Relaxed structures from a DFT study of interstitial Mo in Y2O3 (Ia-3)

They can include metastable forms and reference structures, such as a clean host or a free molecule. Learned potentials proposed many of the starting structures, and made any amorphous part.

A periodic cell (MoO48Y32, charge +4, atomic moments summing to 1.9 μB), relaxed in r2SCAN with forces of up to 0.20 eV/Å left:
81
Lattice="0 0 -10.6087 0 10.6087 0 10.6087 0 0" pbc="T T T"
Y 7.921 7.567 -10.596
O 6.8 3.925 -9.559
O 3.503 1.355 -9.542
O 1.501 6.675 -9.537
O 9.059 9.151 -9.512
Mo 1.295 1.304 -9.36
O 9.801 1.379 -9.268
O 1.355 9.862 -9.266
O 1.133 3.323 -9.242
O 3.933 4.278 -9.178
O 6.363 6.803 -9.215
O 4.268 9.098 -9.21
O 6.686 1.071 -9.113
O 9.271 6.296 -9.097
Y 5.312 2.686 -8.268
Y 10.586 7.907 -8.275
Y 2.352 5.307 -7.913
Y 7.58 5.323 -7.943
Y 8.297 10.584 -7.926
Y 3.197 10.461 -7.817
Y 5.352 7.919 -7.584
Y 10.4 2.816 -7.439
O 1.369 1.138 -7.274
O 3.92 6.316 -6.808
O 6.705 9.57 -6.796
O 4.268 1.445 -6.682
O 6.312 3.807 -6.684
O 9.139 4.375 -6.691
O 1.056 6.794 -6.686
O 9.592 9.127 -6.672
O 1.42 3.923 -6.359
O 9.111 1.406 -6.333
O 6.797 6.689 -6.331
O 3.898 9.159 -6.256
Y 2.686 2.353 -5.314
Y 7.906 3.03 -5.25
Y 5.315 5.323 -5.291
Y 10.601 5.348 -5.257
Y 2.667 7.591 -5.29
Y 7.954 8.291 -5.293
Y 5.348 10.6 -5.264
Y 10.557 10.594 -5.263
O 6.792 1.393 -4.258
O 3.793 3.926 -4.3
O 1.508 9.261 -4.304
O 9.114 6.699 -4.233
O 1.07 1.5 -3.933
O 9.569 3.817 -3.899
O 4.275 6.807 -3.923
O 6.372 9.116 -3.916
O 3.915 1.056 -3.817
O 6.685 4.282 -3.81
O 1.39 6.355 -3.807
O 9.257 9.604 -3.792
Y 5.321 2.665 -3.034
Y 0.013 7.926 -3.043
Y 7.559 0.018 -2.687
Y 8.288 5.32 -2.652
Y 3.029 5.36 -2.693
Y 2.333 10.579 -2.701
Y 10.581 2.692 -2.32
Y 5.318 7.966 -2.319
O 9.166 1.093 -1.562
O 4.397 3.928 -1.472
O 1.426 4.24 -1.478
O 6.702 6.383 -1.5
O 3.933 9.588 -1.487
O 6.304 1.515 -1.355
O 9.607 6.82 -1.35
O 1.071 9.071 -1.443
O 9.136 3.942 -1.024
O 3.817 6.712 -1.04
O 6.828 9.262 -1.009
O 1.381 1.314 -0.75
Y 10.244 10.274 -0.328
Y 2.888 3.168 -0.173
Y 10.602 5.348 -0.058
Y 7.918 2.336 -0.025
Y 5.36 5.37 -0.011
Y 2.683 8.301 -0.032
Y 5.329 10.579 -0.011

A periodic cell (MoO96Y64, charge +4, atomic moments summing to 1.9 μB), relaxed in r2SCAN:
161
Lattice="-10.6087 -10.6087 0 -10.6087 0 -10.6087 0 -10.6087 -10.6087" pbc="T T T"
O -12.166 -12.056 -20.128
Mo -19.926 -19.925 -19.971
O -17.29 -16.952 -19.777
O -14.862 -14.428 -19.822
Y -13.598 -15.923 -18.543
Y -12.921 -10.637 -18.537
Y -15.91 -13.258 -18.224
Y -10.812 -7.806 -18.037
O -9.247 -9.492 -17.86
O -17.293 -14.901 -17.423
O -14.518 -11.653 -17.408
O -16.956 -19.767 -17.3
O -14.895 -17.424 -17.292
O -11.639 -12.09 -17.29
O -19.793 -17.305 -16.973
O -12.116 -9.205 -16.953
O -14.422 -14.539 -16.95
Y -13.261 -18.228 -15.911
Y -15.898 -15.901 -15.898
Y -18.546 -13.601 -15.919
Y -13.272 -12.934 -15.904
Y -10.65 -10.639 -15.885
Y -5.268 -10.613 -15.869
Y -7.927 -8.265 -15.923
O -14.437 -19.826 -14.871
O -17.431 -17.293 -14.905
O -12.107 -14.532 -14.853
O -9.131 -11.974 -14.912
O -14.415 -9.233 -14.866
O -9.562 -9.098 -14.648
O -11.65 -17.414 -14.512
O -16.952 -14.423 -14.537
O -14.856 -12.107 -14.53
O -11.655 -6.789 -14.537
O -14.539 -16.955 -14.421
O -19.829 -14.867 -14.43
O -9.235 -14.872 -14.406
O -11.975 -11.629 -14.439
O -6.691 -9.541 -14.44
Y -15.925 -18.548 -13.6
Y -10.602 -13.259 -13.606
Y -18.228 -15.911 -13.26
Y -12.938 -15.905 -13.271
Y -13.608 -10.604 -13.256
Y -8.291 -10.608 -13.274
Y -3.049 -10.599 -13.303
Y -12.915 -5.301 -13.252
Y -10.643 -18.534 -12.921
Y -15.904 -13.27 -12.931
Y -5.301 -13.25 -12.918
Y -10.611 -7.953 -12.932
O -12.047 -20.133 -12.166
O -9.185 -16.996 -12.082
O -14.531 -14.858 -12.104
O -17.295 -11.645 -12.096
O -6.671 -11.645 -12.103
O -11.997 -9.558 -12.106
O -9.236 -6.341 -12.107
O -11.626 -14.442 -11.975
O -20.156 -12.142 -12.039
O -9.554 -12.111 -11.998
O -14.912 -9.126 -11.974
O -4.267 -9.09 -11.98
O -6.357 -6.78 -11.998
O -11.641 -3.764 -11.971
O -17.415 -14.517 -11.651
O -6.788 -14.537 -11.652
O -9.12 -9.233 -11.689
O -12.088 -17.289 -11.641
O -14.439 -11.977 -11.63
O -3.757 -11.97 -11.641
O -12.101 -6.671 -11.645
Y -7.731 -18.045 -10.769
Y -10.638 -15.882 -10.658
Y -13.264 -13.604 -10.601
Y -18.54 -12.917 -10.643
Y -7.95 -12.933 -10.61
Y -15.899 -10.637 -10.634
Y -10.611 -10.616 -10.612
Y -5.299 -10.614 -10.598
Y -13.268 -8.293 -10.609
Y -2.689 -8.28 -10.637
Y -7.956 -7.62 -10.615
Y -10.598 -5.301 -10.616
Y -5.313 -5.307 -10.615
Y -13.298 -3.048 -10.601
O -9.096 -14.656 -9.559
O -12.103 -12.004 -9.555
O -17.725 -9.255 -9.552
O -6.782 -9.238 -9.56
O -3.805 -6.686 -9.578
O -14.43 -6.684 -9.544
O -9.131 -3.826 -9.54
O -0.804 -9.232 -9.27
O -9.266 -0.736 -9.26
O -9.481 -17.901 -9.228
O -14.868 -14.413 -9.233
O -16.967 -12.119 -9.207
O -6.339 -12.109 -9.235
O -11.68 -9.124 -9.231
O -9.562 -6.777 -9.236
O -11.971 -14.922 -9.13
O -9.23 -11.694 -9.119
O -14.626 -9.563 -9.1
O -3.842 -9.543 -9.125
O -6.681 -6.345 -9.12
O -11.976 -4.269 -9.087
Y -10.607 -13.278 -8.29
Y -5.311 -7.957 -8.295
Y -15.903 -7.927 -8.274
Y -10.648 -2.696 -8.277
Y -12.928 -10.614 -7.953
Y -7.621 -10.617 -7.953
Y -8.298 -5.305 -7.956
Y -3.037 -5.285 -7.965
Y -8.262 -15.917 -7.913
Y -18.019 -10.75 -7.818
Y -10.613 -7.956 -7.619
Y -5.267 -2.7 -7.584
O -14.541 -11.653 -6.791
O -9.237 -9.563 -6.774
O -11.995 -6.356 -6.777
O -6.689 -4.268 -6.789
O -9.539 -14.44 -6.686
O -11.644 -12.108 -6.671
O -6.348 -9.121 -6.675
O -4.276 -6.791 -6.683
O -1.46 -6.236 -6.72
O -9.584 -3.803 -6.681
O -6.781 -11.999 -6.352
O -12.107 -9.237 -6.339
O -9.119 -6.679 -6.345
O -3.813 -3.922 -6.339
O -6.74 -1.439 -6.252
Y -13.256 -12.918 -5.302
Y -10.619 -10.601 -5.299
Y -5.306 -10.616 -5.31
Y -7.957 -8.298 -5.303
Y -2.709 -7.579 -5.254
Y -10.614 -5.312 -5.305
Y -5.311 -5.306 -5.305
Y -0.007 -5.26 -5.262
Y -7.967 -3.027 -5.287
O -9.091 -11.982 -4.265
O -6.795 -6.685 -4.264
O -1.494 -3.919 -4.25
O -6.345 -3.807 -3.92
O -4.254 -1.492 -3.921
O -11.977 -11.642 -3.766
O -6.686 -9.582 -3.8
O -9.542 -9.131 -3.824
O -3.923 -6.338 -3.807
Y -10.607 -13.297 -3.043
Y -5.282 -7.967 -3.034
Y -8.281 -10.654 -2.696
Y -7.582 -5.261 -2.697
O -6.213 -6.712 -1.454
O -3.917 -4.245 -1.495
O -9.236 -9.295 -0.733
Y -0.379 -0.342 -0.332
Y -5.246 -5.25 -0.003

A periodic cell (MoO48Y32, charge +3, atomic moments summing to 2.9 μB), relaxed in r2SCAN with forces of up to 0.14 eV/Å left:
81
Lattice="0 0 -10.6087 0 10.6087 0 10.6087 0 0" pbc="T T T"
Y 2.633 3.015 -10.607
O 6.811 3.902 -9.554
O 1.504 6.663 -9.568
O 3.762 1.417 -9.539
O 8.812 9.228 -9.529
O 6.403 7.081 -9.266
O 4.485 9.197 -9.266
Mo 6.616 9.277 -9.316
O 6.663 0.799 -9.236
O 9.583 1.484 -9.213
O 1.065 3.789 -9.229
O 9.245 6.31 -9.178
O 3.963 4.273 -9.106
O 1.383 9.515 -9.119
Y 5.298 2.653 -8.293
Y 0.003 7.903 -8.285
Y 2.292 5.267 -7.954
Y 7.645 5.284 -7.942
Y 3.004 10.603 -7.937
Y 8.473 0.126 -7.817
Y 0.056 2.668 -7.595
Y 5.156 7.779 -7.455
O 6.664 9.491 -7.112
O 1.409 1.016 -6.802
O 9.234 4.271 -6.819
O 4.291 1.454 -6.686
O 6.365 3.782 -6.7
O 3.856 6.223 -6.712
O 1.016 6.782 -6.696
O 9.582 9.138 -6.688
O 9.217 1.429 -6.264
O 1.505 3.898 -6.342
O 6.754 6.649 -6.347
O 3.802 9.177 -6.344
Y 2.665 2.286 -5.304
Y 7.978 2.993 -5.304
Y 5.304 5.235 -5.273
Y 0.018 5.268 -5.304
Y 2.619 7.559 -5.265
Y 7.99 8.248 -5.32
Y 0.049 10.591 -5.275
Y 5.286 10.587 -5.298
O 6.825 1.323 -4.307
O 9.112 6.66 -4.305
O 1.494 9.193 -4.26
O 3.816 3.886 -4.247
O 1.074 1.47 -3.924
O 9.59 3.779 -3.935
O 4.271 6.762 -3.913
O 6.378 9.082 -3.937
O 3.958 0.985 -3.807
O 6.704 4.222 -3.828
O 1.388 6.306 -3.816
O 9.231 9.532 -3.819
Y 5.324 2.654 -3.052
Y 0.019 7.918 -3.03
Y 8.337 5.227 -2.704
Y 2.999 5.267 -2.657
Y 2.27 10.57 -2.691
Y 7.636 10.597 -2.689
Y 0.018 2.619 -2.323
Y 5.288 7.902 -2.318
O 3.867 9.505 -1.56
O 9.244 0.995 -1.491
O 6.388 1.523 -1.454
O 1.4 4.207 -1.508
O 6.717 6.309 -1.523
O 9.671 6.675 -1.466
O 4.303 3.771 -1.365
O 1.012 9.071 -1.359
O 1.514 1.327 -1.019
O 9.132 3.877 -1.049
O 3.83 6.649 -1.03
O 6.694 9.228 -0.834
Y 5.008 0.276 -0.312
Y 8.114 7.418 -0.166
Y 0.024 0 -0.015
Y 7.991 2.281 -0.032
Y 0.052 5.235 -0.019
Y 5.307 5.261 -0.037
Y 2.633 8.257 -0.025

A periodic cell (MoO96Y64, charge +3, atomic moments summing to 2.8 μB), relaxed in r2SCAN:
161
Lattice="-10.6087 -10.6087 0 -10.6087 0 -10.6087 0 -10.6087 -10.6087" pbc="T T T"
Y -10.607 -10.604 -21.209
O -12.09 -11.982 -20.171
O -14.869 -14.433 -19.844
O -17.285 -16.951 -19.704
Y -13.605 -15.911 -18.567
Y -12.924 -10.604 -18.565
Y -15.919 -13.261 -18.227
Y -10.609 -7.958 -18.223
O -17.301 -14.862 -17.395
O -14.541 -11.654 -17.392
O -9.221 -9.566 -17.407
O -16.948 -19.734 -17.295
O -14.881 -17.415 -17.296
O -11.653 -12.097 -17.288
O -19.726 -17.287 -16.955
O -14.426 -14.538 -16.956
O -12.093 -9.222 -16.963
Y -13.268 -18.189 -15.897
Y -15.921 -15.909 -15.917
Y -10.613 -15.91 -15.916
Y -18.565 -13.603 -15.912
Y -13.265 -12.918 -15.915
Y -15.919 -10.617 -15.91
Y -10.614 -10.602 -15.917
Y -5.33 -10.59 -15.907
Y -7.965 -8.292 -15.907
Y -10.6 -5.314 -15.903
O -14.428 -19.852 -14.908
O -17.41 -17.296 -14.861
O -12.101 -14.533 -14.882
O -9.117 -11.982 -14.864
O -14.402 -9.238 -14.875
O -11.642 -17.411 -14.533
O -16.957 -14.418 -14.523
O -14.854 -12.092 -14.463
O -9.558 -9.113 -14.53
O -11.652 -6.797 -14.539
O -14.54 -16.963 -14.42
O -19.845 -14.871 -14.42
O -9.23 -14.881 -14.415
O -11.993 -11.642 -14.411
O -6.675 -9.587 -14.438
Y -15.912 -18.568 -13.608
Y -10.594 -13.255 -13.637
Y -12.892 -15.955 -13.309
Y -18.231 -15.918 -13.268
Y -13.596 -10.586 -13.285
Y -8.305 -10.611 -13.258
Y -2.992 -10.61 -13.271
Y -12.92 -5.305 -13.259
Y -10.607 -18.573 -12.916
Y -15.937 -13.284 -12.918
Y -5.308 -13.261 -12.925
Y -10.605 -7.949 -12.925
O -17.35 -11.681 -12.161
O -11.98 -20.18 -12.103
O -9.226 -16.967 -12.106
O -14.507 -14.869 -12.122
O -11.553 -14.493 -12.058
O -6.695 -11.658 -12.104
O -11.993 -9.574 -12.092
O -9.228 -6.356 -12.104
O -20.181 -12.122 -11.979
O -9.606 -12.095 -11.974
O -14.843 -9.056 -12.044
O -4.257 -9.113 -11.998
O -6.328 -6.779 -11.978
O -11.661 -3.822 -11.995
O -12.099 -17.294 -11.654
O -3.817 -11.985 -11.678
O -12.105 -6.693 -11.651
O -17.398 -14.531 -11.642
O -6.801 -14.543 -11.645
O -9.136 -9.239 -11.63
O -14.532 -11.956 -11.424
Y -16.228 -10.295 -10.922
Y -13.114 -13.774 -10.765
Y -7.992 -18.176 -10.603
Y -10.569 -15.953 -10.614
Y -18.59 -12.928 -10.631
Y -7.968 -12.922 -10.607
Y -10.605 -10.584 -10.627
Y -5.309 -10.606 -10.611
Y -13.239 -8.299 -10.631
Y -2.653 -8.291 -10.611
Y -7.955 -7.609 -10.606
Y -15.907 -5.307 -10.613
Y -10.614 -5.3 -10.615
Y -5.324 -5.31 -10.633
Y -13.262 -2.991 -10.613
O -9.13 -14.53 -9.552
O -6.801 -9.219 -9.559
O -3.8 -6.6 -9.561
O -9.108 -3.921 -9.574
O -12.413 -11.96 -9.527
O -17.468 -9.173 -9.537
O -14.431 -6.754 -9.548
O -14.832 -14.111 -9.256
O -16.73 -11.991 -9.261
Mo -14.615 -11.908 -9.309
O -9.566 -17.396 -9.218
O -11.992 -14.872 -9.167
O -6.375 -12.098 -9.232
O -14.567 -9.793 -9.226
O -11.654 -9.095 -9.201
O -1.039 -9.111 -9.235
O -9.561 -6.797 -9.234
O -9.314 -11.657 -9.103
O -3.929 -9.539 -9.119
O -6.671 -6.309 -9.122
O -11.985 -4.261 -9.12
O -9.16 -1.06 -9.125
Y -10.618 -13.287 -8.277
Y -15.938 -7.933 -8.29
Y -5.305 -7.946 -8.295
Y -10.612 -2.65 -8.299
Y -7.623 -10.606 -7.956
Y -8.334 -5.32 -7.962
Y -8.299 -15.903 -7.943
Y -18.224 -10.586 -7.933
Y -2.974 -5.297 -7.93
Y -12.749 -10.452 -7.808
Y -10.568 -7.907 -7.586
Y -5.462 -2.8 -7.443
O -14.562 -11.69 -7.105
O -9.229 -9.563 -6.793
O -11.99 -6.335 -6.795
O -1.382 -6.322 -6.813
O -9.592 -14.404 -6.684
O -11.652 -12.05 -6.686
O -6.343 -9.114 -6.674
O -4.25 -6.784 -6.687
O -6.755 -4.361 -6.724
O -9.579 -3.813 -6.684
O -6.804 -11.982 -6.343
O -9.113 -6.684 -6.336
O -3.864 -3.923 -6.346
O -6.819 -1.408 -6.348
O -12.029 -9.159 -6.247
Y -13.237 -12.94 -5.312
Y -10.57 -10.603 -5.263
Y -7.95 -8.301 -5.301
Y -2.641 -7.615 -5.314
Y -5.312 -5.345 -5.264
Y -8.007 -3.022 -5.262
O -9.127 -11.999 -4.261
O -1.51 -3.924 -4.286
O -6.803 -6.688 -4.25
O -4.258 -1.505 -4.008
O -9.556 -9.111 -3.92
O -6.351 -3.816 -3.922
O -11.993 -11.665 -3.824
O -6.673 -9.573 -3.778
O -3.915 -6.348 -3.821
Y -10.62 -13.274 -2.993
Y -5.301 -7.922 -3.041
Y -8.347 -10.614 -2.686
Y -7.614 -5.307 -2.644
O -3.932 -4.266 -1.498
O -6.341 -6.831 -1.367
O -9.083 -9.241 -1.035
